Calculated properties

compound; symmetry; system; method; cell volume per atom [Å3/atom]; lab value
Nb2AsP; Cm; +2% uniaxial strain along [001]; LDA; 16.3; -
B2 nickel monoaluminide; -; -; r²SCAN; 11.7; volume 11.96 Å³/atom (diffraction)
NaCl-type lithium iodide; -; -; MACE-MPA-0 (machine-learned potential); 27.7; volume 27.00 Å³/atom (diffraction)
Hf2VRu3Si3; Amm2; -; SevenNet-0 (machine-learned potential); 15.1; -
rhombohedral Sc₃PO₇; R3m; -; PBEsol; 13.0; -
trigonal ordered In₀.₂₅Ga₀.₇₅Sb; P3m1; +3% isotropic strain within the (0001) plane; r²SCAN; 31.9; -
monoclinic HfSSe; P2/m; -1.5% isotropic strain within the (100) plane; LDA; 21.4; -
tetragonal ordered Mg₀.₆₂₅Cd₀.₃₇₅S; P4̄; -; PBEsol; 23.3; -